{"compound": "Cu2MnSiSe4", "space_group": "Pmn21", "method": "mBJ", "calculated largest energy gap near the Fermi level [eV]": 1.107, "calculated HOMO-LUMO gap [eV]": 1.107}
{"compound": "SrZn2In", "space_group": "R3m, No. 160", "system": "(11-20) facet, 8.8 Å thick film", "method": "rev-vdW-DF2", "E_vac − EF [eV]": 3.66}
{"compound": "V2O3", "space_group": "R-3, No. 148", "system": "(11-20) facet, 4.8 Å thick film", "method": "PBEsol", "calculated energy gap [eV]": 0.00, "observed": "bulk V2O3 (C2/c): band gap 0.6 eV (at an unstated temperature)"}
{"compound": "L12 Ni3Ge", "space_group": "Pm-3m", "system": "(311) surface, 6.4 Å film", "method": "WC", "density of states within about 0.2 eV of the Fermi energy [states/eV per atom]": 1.118}